r²SCAN+rVV10 gives BiCdSe2Br (C2/m) an average volume per atom of 27.2 Å³ per atom. In the lab, BiCdSe2Br (Pnma) shows a volume of 27.14 Å³/atom (293 K, diffraction).

r²SCAN+U predicts that Pb8Ti8O23 (Pm) has an average volume per atom of 13.3 Å³ per atom.

r2SCAN meta-GGA gives Fe4KRbS6 (Amm2, No. 38) an average volume per atom of 23.6 Å³ per atom.

r2SCAN meta-GGA gives Hf2Ir3Mg (P4/mmm, No. 123) an average volume per atom of 16.6 Å³ per atom.

r²SCAN+U+rVV10 predicts that Cl9Cu2K3Pu (C2/m, No. 12) has an average volume per atom of 25.8 Å³ per atom.

r2SCAN meta-GGA gives Cl18CsLuNb6 (P-31c, No. 163) an average volume per atom of 24.9 Å³ per atom. Experimentally, Cl18CsLuNb6 (P-31c) has a volume of 24.14 Å³/atom (diffraction).

r²SCAN+U predicts that CuSeF6 (P-1) has an average volume per atom of 12.8 Å³ per atom.

r2SCAN meta-GGA predicts that Ga3Y (R-3m, No. 166) has an average volume per atom of 19.1 Å³ per atom.

r²SCAN+rVV10 gives InS5Sr2Te (Cmc2_1, No. 36) an average volume per atom of 25.0 Å³ per atom.

r2SCAN meta-GGA predicts that Sr2MnRh4Ge3 (P-4m2) has an average volume per atom of 18.7 Å³ per atom.

r2SCAN meta-GGA gives NRh2Zr4 (Fd-3m, No. 227) an average volume per atom of 17.0 Å³ per atom.

r2SCAN meta-GGA gives LaY4 (R-3m) an average volume per atom of 34.3 Å³ per atom.

r2SCAN meta-GGA predicts that Ir8Mg3Sc (P3m1, No. 156) has an average volume per atom of 16.3 Å³ per atom.

r²SCAN+rVV10 gives Cd2Eu5OSb5 (Cmcm, No. 63) an average volume per atom of 27.8 Å³ per atom. Measurements on it find a volume of 29.04 Å³/atom (120 K, diffraction).

r²SCAN+rVV10 gives C8H7Cl2NO (P2_1/c, No. 14) an average volume per atom of 10.7 Å³ per atom.

r2SCAN meta-GGA predicts that Al4Mo2Y (I4/mmm, No. 139) has an average volume per atom of 17.2 Å³ per atom.